SCAN gives Ge3Si3N8 (space group Pm, no. 6) ((001) plane strained biaxially by -0.75%) an electron effective mass of 0.36 electron masses. PBEsol gives zincblende gallium nitride (space group F-43m, no. 216) (+1% strain applied along the [111] axis) a lowest optical phonon at the zone centre (negative if imaginary) of 524.3 cm⁻¹. PBEsol predicts that 2H-zinc sulfide has a volume of 19 Å³ per atom. In experiments on it, the volume is 19.81 Å³/atom (diffraction). PBE predicts that AlTa4SiC2 (space group Pm, no. 6) (P = 20 GPa) has a density of states within about 0.2 eV of the Fermi level of 0.340 states/eV per atom. MACE-MPA-0 (machine-learned potential) gives GaIn2P3 (space group Cm, no. 8) (P1 ordering) a volume of 25 Å³ per atom. r²SCAN+SOC gives Li2Sr6SbAsO12 (space group R-3) (-0.8% biaxial strain in the (11-20) plane) a calculated smallest direct gap of 4.194 eV. rev-vdW-DF2 gives WSnS2Se2 (space group P2/m, no. 10) a volume of 22 Å³ per atom. SevenNet-l3i5 (machine-learned potential) gives YTaO4 (space group Cmmm) a lowest optical phonon at the zone centre (negative if imaginary) of -132.8 cm⁻¹. LDA (VWN) gives InSc5N6 (space group C2/m, no. 12) a calculated band gap of 0.3 eV. AM05 gives cubic lithium sulfide ((001) plane strained biaxially by +2%) a static dielectric constant of 8. PET-MAD-S 1.6 (machine-learned potential) gives CuTlAl (space group Fmmm) (remark: doubtful: it relaxed to a cell whose proportions differ from the given one's by over 8%; without LO-TO splitting) a highest zone-center phonon of 412 cm⁻¹. PBE predicts that a 2D slab of Hf2Se3S (uniaxial strain of +1.6% parallel to the shortest primitive vector, no Poisson relaxation) has an electron affinity of 5.0 eV. LDA gives InCuAuCo (space group F-43m, no. 216) ((110) plane strained biaxially by -3.6%) (remark: doubtful) a strain normal to the (110) plane of 3.446 %. PBEsol predicts that Ge2SiN4 (space group Cc, no. 9) ((001) plane strained biaxially by +0.75%) (remark: doubtful) has an energy relative to the unstrained cell of 1.682 meV/atom. BLYP gives AuCu5Sn6 (space group C2/m) a density of states within about 0.4 eV of the Fermi level of 0.383 states/eV per atom. r2SCAN predicts that Ru11Rh (space group Amm2) (+2.4% biaxial strain in the (010) plane, other dimensions held) has a density of states within about 0.4 eV of the Fermi level of 0.877 states/eV per atom and a mean in-plane stress, positive in tension of 17.15 GPa. PBE+D3(BJ) gives LuOBiS2 (space group P4/nmm) a formation energy of -1.8 eV per atom. PBE gives Al2ScYO6 (space group P-3m1, no. 164) ((10-10) plane strained biaxially by -0.5%) a volume of 11 Å³ per atom. AM05 predicts that AgAuNi2 (space group P2/m, no. 10) (remark: doubtful: it includes the strain energy of another functional's geometry) has a formation energy of 0.2 eV per atom. PBE gives FePtAuNi (space group Pmmm) (at 2 GPa) a magnetic moment of 0.0 μB per atom. LDA predicts that bismuth-IV (space group Cmce, no. 64) (remark: doubtful: it includes the strain energy of another functional's geometry) has an energy relative to the R-3m structure of 40.32 meV/atom. PET-MAD-S 1.6 (machine-learned potential) gives TiSnBa2O6 (space group P4/mmm, no. 123) (-3% biaxial strain in (001), no Poisson relaxation) an energy relative to the unstrained cell of 32.51 meV/atom and a mean in-plane stress, positive in tension of -14.01 GPa. GW (G0W0 from PBE) predicts that calcium stannate (CaSnO3) (space group R3m, no. 160) (P = 16 GPa) has a calculated band gap of 5.0 eV. Experiment gives CaSnO3 (orthorhombic perovskite, Pnma) at ambient pressure a band gap of 4.4 eV. PBEsol gives Al3CuNi4 (space group P4/mmm, no. 123) a density of 6.860 g/cm³, a mean distance to the nearest neighbour of 2.459 Å, a lattice constant a of 5.620 Å, a lattice constant c of 2.906 Å and a mean distance from the Cu site to its 8 nearest neighbours of 2.468 Å.